DFT results

* Ti2Ru in P-3m1: HSE total magnetic moment per atom 0.49 Bohr magnetons per atom
* Zr4FeCu3 in P4/mmm: HSE total magnetic moment per atom 0.31 Bohr magnetons per atom
* Fe13Ge3 in Pm-3m: r²SCAN total magnetic moment per atom 1.94 Bohr magnetons per atom
* TiFeNiGa in F-43m: WC (remark: not the ground state; doubtful) total magnetic moment per atom 0.22 Bohr magnetons per atom
* CrMn2I6 in C2/m, (001) plane strained biaxially by +1%: HSE total magnetic moment per atom 1.56 Bohr magnetons per atom
* Fe2Ni9As in P4/mmm, at 7.5 GPa: r²SCAN total magnetic moment per atom 0.96 Bohr magnetons per atom
* Fe2CoGe in F-43m: LDA total magnetic moment per atom 1.19 Bohr magnetons per atom [experiment: saturation moment per atom = 1.25 μB (polycrystal, 5 K, SQUID magnetometry at 5 T)]
* CuMoO4 in Cmcm, +2.4% uniaxial strain along [100]: mBJ total magnetic moment per atom 0.17 Bohr magnetons per atom
* Ti2MoCo6Al3 in P4/mmm: r²SCAN (remark: doubtful) total magnetic moment per atom 0.38 Bohr magnetons per atom
* VTi2 in Fd-3m: LDA (VWN) total magnetic moment per atom 0.00 Bohr magnetons per atom
* FeCoPd4Ni5 in Cm, biaxially strained by +3% in the (001) plane, cell otherwise fixed: HSE total magnetic moment per atom 1.01 Bohr magnetons per atom
* VFeNi2 in P4/mmm: BEEF-vdW (remark: doubtful) total magnetic moment per atom 0.21 Bohr magnetons per atom
* Fe3Ni in Cmmm: r2SCAN+rVV10 total magnetic moment per atom 2.20 Bohr magnetons per atom
* Ti2Fe2Ir2SnAl in P-4m2: GGA-PBEsol total magnetic moment per atom 0.13 Bohr magnetons per atom
* TiPt2CoGe2 in P-6m2, at 6 GPa: r²SCAN total magnetic moment per atom 0.35 Bohr magnetons per atom
* B20 MnGe, (111) plane strained biaxially by -2%: HSE total magnetic moment per atom 1.30 Bohr magnetons per atom [experiment: unstrained MnGe (cubic B20 (FeSi type), P213): saturation moment per atom = 1 μB (ceramic, high-field magnetisation)]
* BaAg2IrF8 in P2/m, (100) plane strained biaxially by +4.5%: r²SCAN total magnetic moment per atom 0.08 Bohr magnetons per atom
* Ruddlesden–Popper Sr3V2O7 in I4/mmm, +3.6% uniaxial strain along [100], other dimensions held: GGA-PBEsol total magnetic moment per atom 0.02 Bohr magnetons per atom
* SmYCo in Immm, (100) plane strained biaxially by +0.5%: GGA-PBEsol (remark: doubtful) total magnetic moment per atom 1.99 Bohr magnetons per atom
* RhNi4 in I4/mmm, (001) plane strained biaxially by +2%: rVV10 total magnetic moment per atom 0.69 Bohr magnetons per atom
* MnNi15 in Pm-3m: vdW-DF2 total magnetic moment per atom 0.69 Bohr magnetons per atom
* Co3Ni5 in P4/mmm, keeping the Co3Cu5 lattice: HSE total magnetic moment per atom 1.17 Bohr magnetons per atom
* ZrTaV2O6 in R3: GGA-PBEsol total magnetic moment per atom 0.38 Bohr magnetons per atom
* UZnGa in P63/mmc: r²SCAN total magnetic moment per atom 1.01 Bohr magnetons per atom